| Compound | Space group | Case | Theory | Remark | Result | expt. |
|---|---|---|---|---|---|---|
| Rh2NiCuAl4 | Amm2 | - | DFT-r2SCAN | - | density of states within about 0.2 eV of the Fermi energy 0.366 states/eV per atom; polycrystalline shear modulus in the Voigt-Reuss-Hill approximation 82.13 GPa; E_VRH 214.3 GPa; ν (Hill average) 0.304; polycrystalline P-wave velocity 6.440 km/s; transverse elastic wave velocity in the polycrystal 3.414 km/s | - |
| S2SbSnY4 | P2/m | under biaxial strain of -2.4% in the (010) plane | DFT-r2SCAN | - | density of states within about 0.2 eV of the Fermi energy 0.274 states/eV per atom; strain energy 13.09 meV/atom; average in-plane normal stress (+ tensile, − compressive) -3.577 GPa | - |
| B2 VRu | Pm-3m | +2.4% uniaxial strain along [111] | mBEEF | - | density of states within about 0.2 eV of the Fermi energy 1.581 states/eV per atom; ⟨vF⟩ 3.224 10⁵ m/s; strain energy 5.914 meV/atom; uniaxial stress (+ tensile, − compressive) 5.872 GPa | - |
| CuAl2-type dimolybdenum boride | - | under biaxial strain of -0.5% in the (001) plane | DFT-r2SCAN | - | density of states within about 0.2 eV of the Fermi energy 0.638 states/eV per atom; strain energy 1.052 meV/atom; average in-plane normal stress (+ tensile, − compressive) -2.649 GPa | - |
| Co2SnTi | P4/mmm | under biaxial strain of +1% in the (001) plane | DFT-HSE06 | doubtful | density of states within about 0.2 eV of the Fermi energy 0.145 states/eV per atom; DOS spin polarization near EF 56.87 %; highest spin magnetic moment among all atomic sites 1.552 Bohr magnetons | unstrained Co2SnTi (Fm-3m): ordered moment = 1.03 μB (for Co, Moment per Co) |
| Co8Cr | I4/mmm | - | GAM | - | density of states within about 0.2 eV of the Fermi energy 1.155 states/eV per atom; DOS spin polarization near EF -35.67 %; highest spin magnetic moment among all atomic sites 2.710 Bohr magnetons | - |
| CHf4N | Cmmm | - | DFT-PBEsol | - | density of states within about 0.2 eV of the Fermi energy 0.480 states/eV per atom | - |
| Hf4Ni3Zn | P4/mmm | - | DFT-HSE06 | - | density of states within about 0.2 eV of the Fermi energy 0.518 states/eV per atom | - |
| MoSi2Zr2 | P4/mbm | shear strain of +5.4% between the [110] and [001] directions | DFT-PBEsol | - | density of states within about 0.2 eV of the Fermi energy 0.365 states/eV per atom; strain energy 21.44 meV/atom; shear stress τ 7.534 GPa | - |
| HfIn5Rh | P4/mmm | - | DFT-PBEsol | - | density of states within about 0.2 eV of the Fermi energy 0.415 states/eV per atom; polycrystalline shear modulus in the Voigt-Reuss-Hill approximation 36.62 GPa; E_VRH 97.35 GPa; elastic modulus C11 152.9 GPa; elastic modulus C12 51.13 GPa; elastic modulus C13 74.91 GPa | - |
| B2O6SrTl | R-3 | - | AM05 | - | density of states within about 0.2 eV of the Fermi energy 0.489 states/eV per atom | - |
| N2NbRuZr | R3m | -3% strain along the [0001] axis, no transverse cell relaxation | rSCAN | - | density of states within about 0.2 eV of the Fermi energy 0.571 states/eV per atom | - |
| PbSi3CGe3 | P3m1 | - | DFT-PBEsol | - | density of states within about 0.2 eV of the Fermi energy 0.126 states/eV per atom | - |
| CoPt7 | Fm-3m | under biaxial strain of -2% in the (001) plane | DFT (LDA) | - | density of states within about 0.2 eV of the Fermi energy 1.420 states/eV per atom; DOS spin polarization near EF -31.06 %; highest spin magnetic moment among all atomic sites 2.013 Bohr magnetons; orbital magnetic moment μL of the most magnetic species 0.001 Bohr magnetons; strain energy 13.89 meV/atom; average in-plane normal stress (+ tensile, − compressive) -8.116 GPa | - |
| monoclinic Pt3Si | - | under biaxial strain of +1.5% in the (001) plane | DFT-PBEsol | - | density of states within about 0.2 eV of the Fermi energy 0.226 states/eV per atom; strain energy 5.485 meV/atom; average in-plane normal stress (+ tensile, − compressive) 3.948 GPa | - |
| Mn2Co3Ge | P-3m1 | at 6 GPa | DFT-HSE06 | doubtful: the cell isn't fully relaxed | density of states within about 0.2 eV of the Fermi energy 0.536 states/eV per atom; DOS spin polarization near EF -54.33 %; highest spin magnetic moment among all atomic sites 3.647 Bohr magnetons | - |